GdScS3 (space group Pnma); PBE0; lattice constant a 7.040 Å; lattice constant b 9.520 Å; lattice constant c 6.421 Å [experiment: a = 7.036, b = 9.457, c = 6.383 Å (diffraction, on the paper's own axes)]
Ga₂SnGeS₆ (space group #43); HSE; lattice constant a 7.241 Å; lattice constant b 45.701 Å; lattice constant c 12.006 Å [experiment: a = 7.229, b = 45.366, c = 11.607 Å (298 K, diffraction, on the paper's own axes)]
LuRh₂ Laves phase; rVV10; lattice constant a 7.526 Å [experiment: a = 7.416 Å (diffraction)]
TlBiTe₂ (space group #166); LAK; lattice constant a 4.679 Å; lattice constant c 24.655 Å [experiment: a = 4.527 Å (X-ray diffraction)]